[r2SCAN+U+rVV10, at 300 K with vibrations] trippkeite copper(II) metaarsenite: mean atomic volume at T = 300 K including lattice vibrations from r2SCAN with a Hubbard U correction = 14.58 Å3/atom [experiment: volume = 14.65 Å³/atom (diffraction)]